Computed values

xenotime-type LuPO₄ | r²SCAN (remark: without LO-TO splitting) | highest-frequency Γ mode without LO–TO splitting: 1070 1/cm [experiment: highest zone-centre phonon = 1067 cm⁻¹ (295 K, micro-Raman)]
Li₃La₅Ti₆Nb₂O₂₆ in P2 | r2SCANh (remark: without LO-TO splitting) | highest-frequency Γ mode without LO–TO splitting: 921 1/cm
MgHfO₃ in R3c | HSE (remark: without LO-TO splitting) | highest-frequency Γ mode without LO–TO splitting: 767 1/cm
Ba₂SrMoO₆ in P2₁/c | r2SCANh (remark: without LO-TO splitting) | highest-frequency Γ mode without LO–TO splitting: 799 1/cm
RbNTeO₃F₄ in P-1 | HSE (remark: without LO-TO splitting) | highest-frequency Γ mode without LO–TO splitting: 1593 1/cm
Ag2ZnSiO4 in Pc | r2SCAN+rVV10 (remark: without LO-TO splitting) | highest-frequency Γ mode without LO–TO splitting: 937 1/cm
Ba₂SrTeO₆ in R-3 | r2SCANh (remark: without LO-TO splitting) | highest-frequency Γ mode without LO–TO splitting: 745 1/cm
SbSiTe3 in R-3 | r2SCAN+rVV10 (remark: without LO-TO splitting) | highest-frequency Γ mode without LO–TO splitting: 497 1/cm
Tb2Ti2O5S2 in I4/mmm | HSE (remark: without LO-TO splitting) | highest-frequency Γ mode without LO–TO splitting: 897 1/cm
Ag7Hf6F31 in R-3 | r2SCAN0 (remark: without LO-TO splitting) | highest-frequency Γ mode without LO–TO splitting: 603 1/cm
spinel ZnMn₂O₄ | r2SCAN+U (remark: without LO-TO splitting) | highest-frequency Γ mode without LO–TO splitting: 670 1/cm [experiment: highest zone-centre phonon = 679 cm⁻¹ (tetragonal spinel, ceramic, 300 K, micro-Raman scattering)]
Mg₃TeO₆ in R-3 | r²SCAN (remark: without LO-TO splitting) | highest-frequency Γ mode without LO–TO splitting: 778 1/cm
Bi₄O₇ in P-1 | HSE (remark: without LO-TO splitting) | highest-frequency Γ mode without LO–TO splitting: 684 1/cm
Ge₂SiS₆ in Ibam | r2SCANh (remark: without LO-TO splitting) | highest-frequency Γ mode without LO–TO splitting: 608 1/cm
DyBi2O4Cl in P4/mmm | r2SCANh (remark: without LO-TO splitting) | highest-frequency Γ mode without LO–TO splitting: 564 1/cm
Al₂Ge₂O₇ in C2/c | r2SCAN0 (remark: without LO-TO splitting) | highest-frequency Γ mode without LO–TO splitting: 1020 1/cm